{"compound": "thallium metal", "space_group": "P6_3/mmc", "method": "GGA-PBEsol", "electronic DOS in a window of about ±0.2 eV centered on the Fermi energy [states/eV per atom]": 0.420}
{"compound": "chalcopyrite CuAlS2", "space_group": "I-42d", "expt.": "band gap = 3.5 eV (chalcopyrite)", "method": "PW91", "calculated energy band gap [eV]": 1.65}
{"compound": "Nb1 O8 Ru2 Ti1", "space_group": "Cmmm", "method": "r²SCAN", "atomic volume [Å3/atom]": 10.9}
{"compound": "RbPbI2Br", "space_group": "Pmmm", "system": "at 1.5 GPa, started as Pmmm", "method": "r²SCAN", "calculated energy band gap [eV]": 2.36}
{"compound": "ordered Sn0.5Ge0.5Se", "space_group": "Pmc2_1", "method": "PBE+rVV10L", "calculated minimum vertical band gap [eV]": 0.881}
{"compound": "Cr1 K1 La1 O4", "space_group": "Cmmm", "system": "Amm2-ordered, unlike-pair fraction 67%", "method": "GGA-PBE", "formation energy [eV atom⁻¹]": -2.37}
{"compound": "Ag3 Mn2 O13 Ti4", "space_group": "C2/m", "method": "PBE+U", "maximum spin magnetic moment on a single atom [μ_B]": 3.560}
{"compound": "SnGeSi2O8", "space_group": "P321", "system": "P321 order with 100% unlike pairs", "method": "rigid-ion Morse (force field)", "Γ-point frequency of the computational cell's topmost phonon branch [cm^-1]": 1078, "energy relative to the ordered P3 structure [meV per atom]": 0.128}
{"compound": "Al1 C4 Nb6 Si1", "space_group": "P-6m2", "system": "+4.5% [11-20]/[1-100] shear strain", "method": "GGA-PBE", "electronic DOS in a window of about ±0.4 eV centered on the Fermi energy [states/eV per atom]": 0.371}
{"compound": "CdSiN2", "space_group": "P-6m2", "method": "r²SCAN+D3(BJ)", "formation energy [eV atom⁻¹]": 0.63}
{"compound": "Ga1 Mo4 Se8", "space_group": "F-43m", "system": "-0.5% (111) biaxial strain", "expt.": "unstrained Ga1 Mo4 Se8 (F-43m): volume = 20.26 Å³/atom (diffraction)", "method": "GGA-PBEsol", "atomic volume [Å3/atom]": 19.9}
{"compound": "Cr1 Fe2 Hf1", "space_group": "P4/mmm", "system": "ε_[001] = -3.6%, uniaxial", "method": "PET-MAD-S 1.6 (machine-learned potential)", "atomic volume [Å3/atom]": 12.8}
{"compound": "O6 Sb1 Sn2 V1", "space_group": "Amm2", "method": "AM05", "calculated energy band gap [eV]": 1.25}
{"compound": "lutetium orthotantalate", "space_group": "P-4m2", "system": "P = 20 GPa", "expt.": "LuTaO4 (phase not stated) at ambient pressure: density = 9.75 g/cm³", "method": "GGA-PBE", "unit-cell parameter a [Å]": 3.493, "c-axis length [Å]": 5.153, "crystal density [g cm⁻³]": 11.09, "mean distance to the closest neighbouring atom [Å]": 2.072, "shortest Lu nearest-neighbour distance [Å]": 2.131, "longest center-to-vertex distance in the Lu coordination polyhedron [Å]": 2.131}
{"compound": "Cd1 O6 Y2 Zr1", "space_group": "P2_1/c", "system": "ε_[100] = -1.5%, uniaxial", "method": "GGA-PBE", "elastic strain energy [meV per atom]": 0.451, "stress along the uniaxial loading direction (positive for tension) [GPa]": -0.529}
{"compound": "MgZnCl4", "space_group": "P-4m2", "system": "+2% uniaxial strain along [110]", "method": "r²SCAN+D3(BJ)", "effective mass of electrons [m_e]": 0.45}
{"compound": "Pd1 Pt1 S2 Te2", "space_group": "P2/m", "method": "PET-OMat-S (machine-learned potential)", "formation energy [eV atom⁻¹]": -0.32}
{"compound": "ordered Mg0.2Hg0.8S", "space_group": "I-4m2", "system": "cell parameters taken from CdHg4S5", "method": "PW91", "remark": "doubtful: the gap is so narrow that the bands may be crossed or inverted", "calculated minimum vertical band gap [eV]": 0.087}
{"compound": "ordered MnSe0.5Te0.5", "space_group": "P-6m2", "system": "ε_[0001] = -3.6%, uniaxial", "method": "GGA-PBEsol", "atomic volume [Å3/atom]": 19.2}
{"compound": "monoclinic LiYO2", "space_group": "P2_1/c", "system": "-2.4% (001) biaxial strain", "method": "vdW-DF-cx", "effective mass of electrons [m_e]": 0.48}
{"compound": "O6 Si2 Ti1", "space_group": "C2", "system": "P = 5 GPa", "method": "mBJ", "calculated energy band gap [eV]": 5.28}
{"compound": "CeMg", "space_group": "Pm-3m", "system": "+1.6% uniaxial strain along [001]", "expt.": "unstrained CeMg (Pm-3m): volume = 29.61 Å³/atom (diffraction)", "method": "PW91", "atomic volume [Å3/atom]": 27.9}
{"compound": "Sb4NCl", "space_group": "P3m1", "method": "SevenNet-0 (machine-learned potential)", "remark": "doubtful: it includes the strain energy of another functional's geometry", "formation energy [eV atom⁻¹]": 0.17}
{"compound": "rhombohedral Sb", "space_group": "R-3m", "method": "revPBE", "remark": "doubtful", "electronic DOS in a window of about ±0.4 eV centered on the Fermi energy [states/eV per atom]": 0.168}